Task: estimate the r²SCAN result for scandium indium aluminum nitride (Sc₂InAl₂N₅) in #166.
Answer: lowest zone-center optical phonon frequency (negative if imaginary) 114.3 cm-1

Q: What does RPBE give for a two-dimensional (2D) nanosheet of SnSSe?
A: The lowest zone-center optical phonon frequency (negative if imaginary) is 129.8 cm-1.

Q: What does GGA-PBEsol give for columbite TiO₂ (ε = +1% along [001], all other strain components zero)?
A: The lowest zone-center optical phonon frequency (negative if imaginary) is 137.9 cm-1.

Q: What does WC give for Cu2InGaO4 in P-3m1?
A: The lowest zone-center optical phonon frequency (negative if imaginary) is 37.92 cm-1.

Task: estimate the PET-OMat-S (machine-learned potential) result for lutetium cobalt phosphide (LuCo₃P₂) in #191.
Answer: lowest zone-center optical phonon frequency (negative if imaginary) 73.43 cm-1

Task: estimate the GGA-PBE result for w-AlN (-1.5% isotropic strain within the (0001) plane).
Answer: lowest zone-center optical phonon frequency (negative if imaginary) 231.4 cm-1

Q: What does SevenNet-0 (machine-learned potential) give for full-Heusler NbFe2Al in Fm-3m?
A: The lowest zone-center optical phonon frequency (negative if imaginary) is 152.6 cm-1.

Task: estimate the SevenNet-0 (machine-learned potential) result for titanium chromium boride (TiCrB₃) in #63.
Answer: lowest zone-center optical phonon frequency (negative if imaginary) 119.3 cm-1

Q: What does GGA-PBEsol give for Zn4HfSiO8 in I-4?
A: The lowest zone-center optical phonon frequency (negative if imaginary) is 78.53 cm-1.

Task: estimate the GGA-PBE result for cesium potassium bromide (CsKBr₂) in #164 (+1.5% isotropic strain within the (0001) plane).
Answer: lowest zone-center optical phonon frequency (negative if imaginary) 44.95 cm-1 and average ε_∞ 2.504

Task: estimate the EAM (force field) result for PtCo2Pd5 in Pm.
Answer: lowest zone-center optical phonon frequency (negative if imaginary) 82.65 cm-1

Task: estimate the PET-OMAD-S (machine-learned potential) result for tantalum vanadium nitride (TaVN₂) in #187.
Answer: lowest zone-center optical phonon frequency (negative if imaginary) 213.5 cm-1

Q: What does SevenNet-l3i5 (machine-learned potential) give for lithium niobium chloride (LiNbCl₃) in #194?
A: The lowest zone-center optical phonon frequency (negative if imaginary) is -128.0 cm-1.

Task: estimate the LDA result for GeO in #129 (P = 1 GPa).
Answer: lowest zone-center optical phonon frequency (negative if imaginary) 133.3 cm-1

Task: estimate the PET-OMAD-S (machine-learned potential) result for CuAu-ordered AlGaN2 in P-4m2.
Answer: lowest zone-center optical phonon frequency (negative if imaginary) 245.2 cm-1

Task: estimate the GGA-PBEsol result for rock salt AgCl in #225 ([001], [110] shear strain component = +4.5%).
Answer: lowest zone-center optical phonon frequency (negative if imaginary) 109.2 cm-1, average ε_∞ 5.479 and static refractive index n(0) averaged over directions 2.341
In experiments on unstrained AgCl (Fm-3m), the electronic permittivity is 4 (square of refractive index) and the refractive index is 2.071 (at 589.3 nm).

Task: estimate the r2SCAN+D4 result for BiSbSTe2 in R3m.
Answer: lowest zone-center optical phonon frequency (negative if imaginary) 35.28 cm-1

Task: estimate the PET-OMat-S (machine-learned potential) result for Fe3PtPdNi in Pmm2.
Answer: lowest zone-center optical phonon frequency (negative if imaginary) 71.58 cm-1

Q: What does GGA-PBE give for tin fluoride (SnF₂) in #92 (+1.6% [100] uniaxial strain)?
A: The lowest zone-center optical phonon frequency (negative if imaginary) is 31.55 cm-1.

Q: What does GGA-PBE give for titanium silicide (TiSi) in #65 (+1% [010] uniaxial strain)?
A: The lowest zone-center optical phonon frequency (negative if imaginary) is 115.4 cm-1.

Task: estimate the LDA result for SrPd2As2 in I4/mmm.
Answer: lowest zone-center optical phonon frequency (negative if imaginary) 28.50 cm-1

Q: What does PET-OMAD-S (machine-learned potential) give for zirconium silver zinc carbide (ZrAgZnC₂) in #119 (-0.8% isotropic strain within the (001) plane)?
A: The lowest zone-center optical phonon frequency (negative if imaginary) is 68.91 cm-1.

Task: estimate the PBE+D3 result for Al₄P₂AsSb in #25.
Answer: lowest zone-center optical phonon frequency (negative if imaginary) 71.28 cm-1

Task: estimate the SevenNet-l3i5+D3(BJ) (machine-learned potential) result for MgKF₃ fluoroperovskite (-1% isotropic strain within the (110) plane).
Answer: lowest zone-center optical phonon frequency (negative if imaginary) 149.2 cm-1